Simulation summary

When Zn6Te5S (P31m, no. 157) is calculated with MACE-MPA-0 (machine-learned potential), the volume per atom is 28.1 Å^3/atom. We ran PET-OMAD-S+D3(BJ) (machine-learned potential) on ordered HfSn0.5Ge0.5O4 (Immm, no. 71) ((100) plane strained biaxially by +1%) and found that its volume per atom is 11.6 Å^3/atom. We ran PBEsol on ordered Cd0.5Hg0.25Zn0.25Te (Cm, no. 8) and found that its volume per atom is 30.6 Å^3/atom. We ran PET-OMat-S+D3(BJ) (machine-learned potential) on WMoS3Te (P3m1) (+3% biaxial strain in the (0001) plane) and found that its volume per atom is 19.8 Å^3/atom. We ran PBEsol on Zn3PAs (Cmme, no. 67) and found that its volume per atom is 18.7 Å^3/atom. When RuCo3N (C2, no. 5) is calculated with PBE, the volume per atom is 11.1 Å^3/atom. We ran r²SCAN on HfO2 (P42/nmc) (at 2 GPa) and found that its volume per atom is 11.0 Å^3/atom. As measured, HfO2 (P21/c) at ambient pressure has a volume of 11.53 Å³/atom (diffraction). We ran LDA on RuBiO3 (Pm-3m, no. 221) and found that its volume per atom is 12.0 Å^3/atom. We ran MACE-MPA-0 (machine-learned potential) on CoNi7Al8 (Pmmm) (-0.5% biaxial strain in the (001) plane) and found that its volume per atom is 11.9 Å^3/atom. When ordered Ga0.5Al0.5N (P3m1, no. 156) (P3m1 atomic arrangement with 17% mixed pairs) is calculated with MACE-MPA-0 (machine-learned potential), the volume per atom is 11.2 Å^3/atom. We ran PBE on ordered Ba0.5Ca0.5Ga2 (Pmmm, no. 47) and found that its volume per atom is 26.7 Å^3/atom. We ran PET-OMAD-S (machine-learned potential) on ordered Si0.5Ge2.5N4 (Pm, no. 6) (under uniaxial strain of +0.8% in the [010] direction) and found that its volume per atom is 12.1 Å^3/atom.